{"formula": "trigonal Ti3C2N", "sg": "P-3m1, #164", "xc": "DFT-PBEsol", "density of electronic states g(E) within roughly 0.2 eV on either side of the Fermi level [states/eV per atom]": 0.234, "VRH shear modulus G [GPa]": 209.5, "isotropic Young's modulus in the Voigt–Reuss–Hill (VRH) scheme [GPa]": 502.6, "elastic stiffness constant C11 [GPa]": 552.0, "elastic stiffness constant C12 [GPa]": 143.1, "elastic stiffness constant C13 [GPa]": 141.8}
{"formula": "La2Ag4ZnIn3", "sg": "Amm2", "case": "+2.25% shear strain between [100] and [010]", "xc": "DFT-PBEsol", "remark": "doubtful", "density of electronic states g(E) within roughly 0.2 eV on either side of the Fermi level [states/eV per atom]": 0.654}
{"formula": "orthorhombic MoRuRhPt", "sg": "Pmmm, #47", "xc": "DFT-r2SCAN", "density of electronic states g(E) within roughly 0.2 eV on either side of the Fermi level [states/eV per atom]": 0.899, "avg. Fermi velocity vF [10⁵ m/s]": 4.143, "free-carrier plasma energy averaged over all directions [eV]": 6.083, "directionally averaged resistivity–mean free path product [10⁻¹⁶ Ω m²]": 6.950}
{"formula": "Zr2N", "sg": "I41/amd", "xc": "MS2", "density of electronic states g(E) within roughly 0.2 eV on either side of the Fermi level [states/eV per atom]": 0.400}
{"formula": "rhombohedral In5P2AsN2", "sg": "R3m, #160", "xc": "TASK", "density of electronic states g(E) within roughly 0.2 eV on either side of the Fermi level [states/eV per atom]": 0.062}
{"formula": "α-Sr2VO4", "sg": "I4/mmm", "xc": "DFT (LDA)", "density of electronic states g(E) within roughly 0.2 eV on either side of the Fermi level [states/eV per atom]": 0.339, "spin polarisation near the Fermi level [%]": 78.25, "largest atomic spin magnetic moment [Bohr magnetons]": 0.554}
{"formula": "tetragonal TaMoVCrC2", "sg": "P4mm, #99", "case": "+2% uniaxial strain along [110]", "xc": "DFT-PBEsol", "density of electronic states g(E) within roughly 0.2 eV on either side of the Fermi level [states/eV per atom]": 0.520, "ΔE vs. the undeformed cell [meV/atom]": 7.828, "stress along the uniaxial loading direction (positive for tension) [GPa]": 11.01}
{"formula": "monoclinic TaNbSi3As", "sg": "Cm, #8", "case": "on the lattice of TaNbAsP3", "xc": "DFT-HSE06", "density of electronic states g(E) within roughly 0.2 eV on either side of the Fermi level [states/eV per atom]": 0.481}
{"formula": "hexagonal Re2MoS4Se2", "sg": "P-6m2, #187", "xc": "MS0", "density of electronic states g(E) within roughly 0.2 eV on either side of the Fermi level [states/eV per atom]": 0.550, "spin polarisation near the Fermi level [%]": 13.01, "largest atomic spin magnetic moment [Bohr magnetons]": 0.256}
{"formula": "Hf4PdAg", "sg": "Cmmm", "xc": "DFT-r2SCAN", "density of electronic states g(E) within roughly 0.2 eV on either side of the Fermi level [states/eV per atom]": 0.499}
{"formula": "tetragonal Ti3NbC2N2", "sg": "P4mm, #99", "case": "on the lattice of Ti3VC2N2", "xc": "optB86b-vdW", "density of electronic states g(E) within roughly 0.2 eV on either side of the Fermi level [states/eV per atom]": 0.368}
{"formula": "orthorhombic ordered Sn0.375Si0.125Ge0.5", "sg": "Amm2, #38", "xc": "DFT-r2SCAN", "density of electronic states g(E) within roughly 0.2 eV on either side of the Fermi level [states/eV per atom]": 0.047}
{"formula": "cubic CrAu3", "sg": "Pm-3m, #221", "xc": "rVV10+SOC", "density of electronic states g(E) within roughly 0.2 eV on either side of the Fermi level [states/eV per atom]": 0.491, "largest atomic spin magnetic moment [Bohr magnetons]": 3.795, "largest absolute orbital contribution to an atom's magnetic moment [Bohr magnetons]": 0.035}
{"formula": "MoV2C2", "sg": "R-3m", "case": "on the lattice of ZrV2C2", "xc": "DFT-r2SCAN", "density of electronic states g(E) within roughly 0.2 eV on either side of the Fermi level [states/eV per atom]": 0.819}
{"formula": "tetragonal Y4AgIn", "sg": "P4/mmm, #123", "xc": "DFT-r2SCAN", "density of electronic states g(E) within roughly 0.2 eV on either side of the Fermi level [states/eV per atom]": 1.234, "free-carrier plasma energy averaged over all directions [eV]": 2.697, "free-carrier plasma energy in the ab plane [eV]": 3.080, "c-axis unscreened plasma energy [eV]": 1.687, "directionally averaged resistivity–mean free path product [10⁻¹⁶ Ω m²]": 19.47, "product of resistivity and electron mean free path in the ab plane [10⁻¹⁶ Ω m²]": 15.04}
{"formula": "Ta2IrPtCu2Al2", "sg": "P-4m2", "case": "on the lattice of Zr2IrPtCu2Al2", "xc": "DFT-r2SCAN", "density of electronic states g(E) within roughly 0.2 eV on either side of the Fermi level [states/eV per atom]": 0.386}
{"formula": "trigonal ZrPtSe2Te2", "sg": "P3m1, #156", "case": "+1.5% uniaxial strain along [11-20]", "xc": "DFT-r2SCAN", "density of electronic states g(E) within roughly 0.2 eV on either side of the Fermi level [states/eV per atom]": 0.163}
{"formula": "Mg2Rh3In", "sg": "Cmmm", "xc": "PBEsol+SOC", "density of electronic states g(E) within roughly 0.2 eV on either side of the Fermi level [states/eV per atom]": 0.418}
{"formula": "hexagonal LaZn3", "sg": "P63/mmc, #194", "case": "on the lattice of LaAl3", "xc": "DFT-r2SCAN", "density of electronic states g(E) within roughly 0.2 eV on either side of the Fermi level [states/eV per atom]": 0.802}
{"formula": "tetragonal BaAg2GaGe", "sg": "I4mm, #107", "xc": "DFT-HSE06", "density of electronic states g(E) within roughly 0.2 eV on either side of the Fermi level [states/eV per atom]": 0.346, "VRH shear modulus G [GPa]": 26.71, "isotropic Young's modulus in the Voigt–Reuss–Hill (VRH) scheme [GPa]": 68.83, "elastic stiffness constant C11 [GPa]": 102.1, "elastic stiffness constant C12 [GPa]": 11.45, "elastic stiffness constant C13 [GPa]": 45.52}
{"formula": "SrPdTe", "sg": "P-6m2", "xc": "rev-vdW-DF2", "density of electronic states g(E) within roughly 0.2 eV on either side of the Fermi level [states/eV per atom]": 0.182, "avg. Fermi velocity vF [10⁵ m/s]": 3.881, "VRH shear modulus G [GPa]": 21.98, "isotropic Young's modulus in the Voigt–Reuss–Hill (VRH) scheme [GPa]": 58.37, "elastic stiffness constant C11 [GPa]": 109.7, "elastic stiffness constant C12 [GPa]": 74.86}
{"formula": "tetragonal MgYZn2Hg", "sg": "I-4m2, #119", "xc": "WC", "density of electronic states g(E) within roughly 0.2 eV on either side of the Fermi level [states/eV per atom]": 0.582}
{"formula": "tetragonal Ti2NbTe2", "sg": "I4/mmm, #139", "case": "on the lattice of Hf2NbTe2", "xc": "vdW-DF2", "density of electronic states g(E) within roughly 0.2 eV on either side of the Fermi level [states/eV per atom]": 0.828}
{"formula": "tetragonal Ti2WIn", "sg": "P4/mmm, #123", "case": "+2% uniaxial strain along [110]", "xc": "TM", "density of electronic states g(E) within roughly 0.2 eV on either side of the Fermi level [states/eV per atom]": 0.612, "avg. Fermi velocity vF [10⁵ m/s]": 3.512, "ΔE vs. the undeformed cell [meV/atom]": 4.217, "stress along the uniaxial loading direction (positive for tension) [GPa]": 4.293}
{"formula": "rhombohedral Nb2WB6", "sg": "R-3m, #166", "xc": "DFT (LDA)", "density of electronic states g(E) within roughly 0.2 eV on either side of the Fermi level [states/eV per atom]": 0.395}
{"formula": "VWSi2C4", "sg": "P3m1", "case": "on the lattice of HfWSi2C4", "xc": "DFT-r2SCAN", "density of electronic states g(E) within roughly 0.2 eV on either side of the Fermi level [states/eV per atom]": 0.386}
{"formula": "tetragonal Pt8NiPd", "sg": "P4/m, #83", "xc": "DFT-r2SCAN", "remark": "doubtful: the run may have ended in a false, metastable or unconverged electronic or spin state", "density of electronic states g(E) within roughly 0.2 eV on either side of the Fermi level [states/eV per atom]": 1.366, "spin polarisation near the Fermi level [%]": -22.11, "largest atomic spin magnetic moment [Bohr magnetons]": 1.060}
{"formula": "MgAgSe2O6", "sg": "C2/m", "case": "-1.2% uniaxial strain along [100]", "xc": "r2SCAN-L", "density of electronic states g(E) within roughly 0.2 eV on either side of the Fermi level [states/eV per atom]": 0.272, "ΔE vs. the undeformed cell [meV/atom]": 0.384, "stress along the uniaxial loading direction (positive for tension) [GPa]": -0.305}
{"formula": "tetragonal Ba2Cu2CoO2S2", "sg": "I4/mmm, #139", "case": "at 3 GPa", "xc": "DFT-PBEsol", "density of electronic states g(E) within roughly 0.2 eV on either side of the Fermi level [states/eV per atom]": 0.338, "spin polarisation near the Fermi level [%]": -56.59, "largest atomic spin magnetic moment [Bohr magnetons]": 1.737, "experimental value": "Ba2Cu2CoO2S2 (I4/mmm) at ambient pressure: ordered moment = 4.45 μB (for Co, powder neutron diffraction)"}
{"formula": "HfTe2", "sg": "P63mc", "case": "+1% biaxial strain in the (0001) plane", "xc": "rev-vdW-DF2", "density of electronic states g(E) within roughly 0.2 eV on either side of the Fermi level [states/eV per atom]": 0.291, "ΔE vs. the undeformed cell [meV/atom]": 1.203, "⟨σ∥⟩ (tension positive) [GPa]": 0.762}
{"formula": "tetragonal Ta2CoRu5", "sg": "I4/mmm, #139", "xc": "DFT-PBEsol", "density of electronic states g(E) within roughly 0.2 eV on either side of the Fermi level [states/eV per atom]": 1.093}
{"formula": "antiperovskite Sc3InN", "sg": "Pm-3m, #221", "case": "-3.6% uniaxial strain along [110]", "xc": "DFT-r2SCAN", "density of electronic states g(E) within roughly 0.2 eV on either side of the Fermi level [states/eV per atom]": 0.462, "ΔE vs. the undeformed cell [meV/atom]": 16.42, "stress along the uniaxial loading direction (positive for tension) [GPa]": -8.521}